PBEsol gives a 2D form of FeSe (under an in-plane biaxial strain of -2%) (remark: doubtful) a calculated bandgap of 0.00 eV.
LAK predicts that MgSnO2 [Imma] (-2.4% uniaxial strain along [010]) has a calculated bandgap of 1.67 eV.
revPBE gives orthorhombic Zr2GeSiO8 [#47] a calculated bandgap of 1.23 eV.
PBE predicts that orthorhombic ZrSi3O8 [#21] has a calculated bandgap of 4.25 eV.
HSEsol predicts that monoclinic InScAl2Se6 [#8] has a calculated bandgap of 1.71 eV.
GW (G₀W₀@PBE) predicts that trigonal CsNaI2 [#164] has a calculated bandgap of 5.38 eV.
PBE gives tetragonal Hf3ZrO8 [#121] ((100) biaxial strain, ε = -2.4%) a calculated bandgap of 4.29 eV.
PBE0@PBE predicts that monoclinic Sn3Si5 [#15] has a calculated bandgap of 1.52 eV.
PBE gives a sheet of TiSSe (+2.4% biaxial strain in its plane) a calculated bandgap of 0.00 eV.
HSE06 predicts that Cd5ZnS6 [P3m1] (-1% biaxial strain in the (0001) plane) has a calculated bandgap of 2.33 eV.
GW (G₀W₀@PBE) gives cubic KNbO3 a calculated bandgap of 2.36 eV.
PBE predicts that a sheet of Bi2Te3 has a calculated bandgap of 0.93 eV.
GLLB-SC gives RbLiTa2O6 [R32] a calculated bandgap of 4.66 eV.
HSE06 predicts that BiSbTe3 [C2/m] has a calculated bandgap of 0.29 eV.
LDA predicts that trigonal BaSrHgSb2 [#156] has a calculated bandgap of 0.00 eV.
HSE06 gives rhombohedral Cd5S2SeTe2 [#160] (under uniaxial strain of -2.25% in the [0001] direction) a calculated bandgap of 0.95 eV.
LDA predicts that monoclinic Ge5Si3 [#8] ((001) biaxial strain, ε = +3%) has a calculated bandgap of 0.00 eV.
PBEsol gives monoclinic Ru2CoNiSi8 [#8] (under uniaxial strain of -2% in the [001] direction) a calculated bandgap of 0.00 eV.
GW (G₀W₀@PBE) predicts that cubic CaTiO3 [Pm-3m] has a calculated bandgap of 3.40 eV. Experiment gives CaTiO3 (Pnma) a band gap of 3.5 eV (approximate value).
PBE gives rhombohedral MgTe2 [#166] a calculated bandgap of 0.00 eV.
PBEsol predicts that monoclinic WTi3O8 [#10] (sheared by +2.25% between the [010] and [001] axes) has a calculated bandgap of 0.00 eV.
HSE06 predicts that marcasite-type RuSb2 [Pnnm] (+1.5% biaxial strain in the (100) plane) has a calculated bandgap of 0.58 eV. In the lab, unstrained RuSb2 (marcasite, Pnnm) shows a band gap of 0.29 eV (single crystal, electrical resistivity).
HSE06 predicts that Sc2In3Al3N8 [Cmm2] (+0.75% shear strain between [100] and [001]) has a calculated bandgap of 2.63 eV.
LDA predicts that trigonal W2GeSiO8 [#156] has a calculated bandgap of 0.00 eV.